DFT results

Ta2V3Mn in R-3m, lattice parameters set to Zr2V3Mn values by HISS -> theoretical VBM–CBM gap 0.0 eV
Ba2NiGe in R3m by optB86b-vdW -> theoretical VBM–CBM gap 0.0 eV
Zr2TiHfO8 in C222 by DFT (PBEsol) -> theoretical VBM–CBM gap 3.0 eV
rocksalt BaO in Fm-3m, +0.5% (001) biaxial strain by DD-r2SCANH -> theoretical VBM–CBM gap 4.1 eV; vs observed: unstrained BaO (Fm-3m): band gap = 3.95 eV
AgCuZn2 in Pmmn, on the lattice of PdCuZn2 by HSE06 hybrid DFT -> theoretical VBM–CBM gap 0.0 eV
FeTaF6 in Fm-3m, +1% uniaxial strain along [001] by r2SCAN+rVV10 -> theoretical VBM–CBM gap 0.0 eV
IrRhAgGa in F-43m, on the lattice of IrRhZnGa by MN12-L -> theoretical VBM–CBM gap 0.0 eV
CdAlGaSe3Te in P1, +1.5% (100) biaxial strain by r2SCAN meta-GGA -> theoretical VBM–CBM gap 2.1 eV
BeCuAgGeS4 in I-4 by GW (G0W0 from r2SCAN) -> theoretical VBM–CBM gap 1.6 eV
In4P2AsSb in P-42m by HSE06 hybrid DFT -> theoretical VBM–CBM gap 0.5 eV
Al6P5As in C222, ε_[010] = +0.8%, uniaxial by DD-r2SCANH -> theoretical VBM–CBM gap 2.3 eV
CuF3 in C2/m by HSE06+D3(BJ) -> theoretical VBM–CBM gap 3.6 eV
CsMgAgSe2 in Cmme by HSE06 hybrid DFT -> theoretical VBM–CBM gap 3.1 eV
B6Sb5P in P31m by r2SCAN meta-GGA -> theoretical VBM–CBM gap 0.9 eV
MgZn3S2Se2 in P3m1 by HSEsol -> theoretical VBM–CBM gap 2.6 eV
GaAl3N2P2 in Pm, ε_[001] = +3%, uniaxial by evGW@r2SCAN -> theoretical VBM–CBM gap 1.9 eV
Li2BiSbSe4 in P2/m by SCAN0 -> theoretical VBM–CBM gap 2.0 eV
Mg2CdZnSe4 in Cm, +1.6% biaxial strain in (001), no Poisson relaxation by r2SCAN meta-GGA -> theoretical VBM–CBM gap 2.1 eV
KNO3 in Pmmn by DSH -> theoretical VBM–CBM gap 8.7 eV
ZnPbP2 in I-42d, +1% biaxial strain in the (001) plane by DFT (PBEsol) -> theoretical VBM–CBM gap 0.0 eV
rhombohedral Ni3C, ε_[11-20] = +1%, uniaxial by r2SCAN meta-GGA -> theoretical VBM–CBM gap 0.0 eV
Ga3NAs2 in P3m1, at 1.5 GPa by HSE06 hybrid DFT -> theoretical VBM–CBM gap 0.0 eV
L21 Fe2GaV by HSE06 hybrid DFT (remark: doubtful) -> theoretical VBM–CBM gap 1.1 eV
Li3As in Pm-3n, lattice parameters set to Li3P values by DFT-LDA -> theoretical VBM–CBM gap 0.9 eV
RbIn2IBr2 in I4/mmm by r2SCAN meta-GGA -> theoretical VBM–CBM gap 2.2 eV
HfB in P21/m by HSE06 hybrid DFT -> theoretical VBM–CBM gap 0.0 eV; vs observed: HfB (cubic, Fm-3m): band gap = 0 eV (a metal, no gap)
cubic perovskite BaMoO3 in Pm-3m, +1% uniaxial strain along [001] by OFR2 -> theoretical VBM–CBM gap 0.0 eV
CdI2-type SnSe2 by HSE06+D3(BJ) -> theoretical VBM–CBM gap 1.3 eV; vs observed: band gap = 1.03 eV
TaW3Mo4 in Pmmm by HSE12s -> theoretical VBM–CBM gap 0.0 eV
Rb3AgO2 in Ibam by HISS+SOC -> theoretical VBM–CBM gap 3.5 eV
H in Pa-3, under 4 GPa by RS-DDH -> theoretical VBM–CBM gap 12.5 eV; vs observed: H2 (solid, P63/mmc) at ambient pressure: band gap = 15.0 eV (solid molecular hydrogen)
HfIrSi2 in Pmn21 by HSE12s -> theoretical VBM–CBM gap 0.0 eV